With HSE06 with spin-orbit coupling, we obtain for stibnite Sb2S3 in Pnma, No. 62 (on the r2SCAN+rVV10 structure) a calculated E_gap of 1.76 eV. When it is measured, the band gap is 1.73 eV (orthorhombic layered stibnite, single crystal, UV-visible absorption).

With LAK, we obtain for Rb4Ge(P2S6)2 in C2/c (on the r2SCAN+rVV10 structure) a calculated E_gap of 2.66 eV. In experiments on Rb4Ge(P2S6)2 (monoclinic), the band gap is 3.0 eV.

With BLYP, we obtain for α-Bi2Mo3O12 (remark: it relaxed far from the starting structure) a calculated E_gap of 2.94 eV. In the lab, Bi2Mo3O12 (P21/c) shows a band gap of 2.88 eV.

With vdW-DF3-opt2, we obtain for Ce3Ga3Ge2O10S3 in P-62c, No. 190 a calculated E_gap of 0.00 eV.